Simulation summary

ZrSnS3Se in Cm, free-standing 2D crystal, 1-layer | MACE-MPA-0 (machine-learned potential) (remark: doubtful: it includes the strain energy of another functional's geometry) | E_form -0.87 eV per atom
MgCd3PdPtCu6 in R3m | PET-OMat-S (machine-learned potential) | Hill-averaged shear modulus GH 39.01 GPa | Hill-averaged Young's modulus 104.5 GPa | highest Γ-point phonon frequency of the simulation cell 293.0 cm⁻¹ | Mg4PdPtCu6–Cd4PdPtCu6 mixing energy (R-3m endmembers as reference) -14.88 meV atom⁻¹ | Poisson's ratio (Voigt–Reuss–Hill average) 0.340 | polycrystalline P-wave velocity 4.146 km/s
cobalt monosilicide in Pnma | DFT (r2SCAN) | cell parameter a 5.334 Å | b 2.887 Å | c-axis length 5.928 Å | density 6.332 g cm⁻³ | nearest-neighbor distance averaged over all atoms 2.270 Å | shortest interatomic distance 2.270 Å; vs measured: CoSi (B20, P213): density = 6.5 g/cm³
BaSr2Au3O6 in C2/m | r2SCAN+D3(BJ)-ATM | E_form -1.51 eV per atom
CsLiTeBr4Cl2 in C2 | mBEEF (remark: doubtful: the cell isn't fully relaxed) | hole eff. mass (directional harmonic avg.) 5.351 m0 | CsLiTeCl6–CsLiTeBr6 mixing energy (P312 endmembers as reference) -1.687 meV atom⁻¹
YIr4Ga6, (001)-oriented film, ~9 Å thick, indexed on the ordered crystal's axes | DFT (LDA) | work function 4.93 eV
Ba2Rh3IrSn4 in P-4m2 | r2SCAN+SOC | DOS within ~0.4 eV of EF 0.595 states/eV per atom
BaZrAs2O8 in C2/m, Y at the Ba position, substituted fraction x = 1/4 | DFT (PBEsol) | substitution energy 1.40 eV
Sc8Si3Te4Se in R-3m | DFT (PBEsol) | DOS within ~0.4 eV of EF 0.340 states/eV per atom
InGa4BAs6 in Pm | DFT (r2SCAN) | In–neighbour distance averaged over the 4 closest atoms 2.573 Å | Ga–neighbour distance averaged over the 4 closest atoms 2.452 Å
Tl2ZnF4 in I4/mmm, (001) surface, 13.8 Å film | DFT (LDA) | E_vac − E_VBM 6.21 eV
Zr3HfTi2Ge2P in Amm2 | mBEEF | calculated bandgap 0.00 eV
MnFePtNi5 in Pmmm, Mo at the Mn position, substituted fraction x = 1/4 | DFT (PBEsol) | DOS within ~0.4 eV of EF 0.894 states/eV per atom | degree of spin polarisation around EF -19.99 % | net spin magnetization integrated over the cell 33.2 μB | highest spin magnetic moment among all atomic sites 3.385 μB
ordered In0.4Ga0.6P0.4As0.6 in Cm, Zn at the In position (next to 3 As and 1 P), substituted fraction x = 1/6 | hybrid DFT (HSE06) (remark: doubtful: it includes the strain energy of another functional's geometry) | substitution energy 0.43 eV
Ti5NbIr6 in Immm, (0 1 0)-oriented surface, 10.5 Å slab | DFT (LDA) | calculated bandgap 0.00 eV
ordered K0.5Na2.5P in P-6m2 | DFT (PBEsol) | E_form -0.26 eV per atom
HfPt8 in I4/mmm | hybrid DFT (HSE06) | DOS within ~0.2 eV of EF 0.716 states/eV per atom
Mg2YPd4Al in R-3m | PET-OMat-S (machine-learned potential) | V/N 17.3 A^3/atom
PtN2 in Pa-3, Au substituting for Pt, 1 in 8 | BEEF-vdW | calculated max. energy gap near EF 0.232 eV | calculated energy separation between the highest filled and lowest empty states 0.000 eV
zinc molybdate in P2/c, (0 0 1)-oriented surface, 7.3 Å slab | DFT (PBEsol) | calculated bandgap 2.33 eV; vs measured: bulk ZnMoO4 (P2/c): band gap = 3.17 eV (powder, diffuse reflectance)
Cr2Pd5Pt in I4/mmm | r2SCAN-L (remark: not the ground state; doubtful: it includes the strain energy of another functional's geometry) | CrPt3–CrPd3 mixing energy (Pm-3m endmembers as reference) -8.291 meV atom⁻¹
NbMnIrAl in F-43m, (1 1 0)-oriented surface, 4.3 Å slab | HISS (remark: doubtful: it includes the strain energy of another functional's geometry) | surface energy γ 1.72 J/m²
RuIr2Si2 in P-3m1, (11-20)-oriented surface, 11.9 Å slab | OFR2 | DOS within ~0.2 eV of EF 0.705 states/eV per atom
HgZn3S3Te in P3m1, P substituting for S (next to 3 Hg and 1 Zn), 1 in 12 | hybrid DFT (HSE06) | calculated max. energy gap near EF 0.970 eV | calculated energy separation between the highest filled and lowest empty states 0.000 eV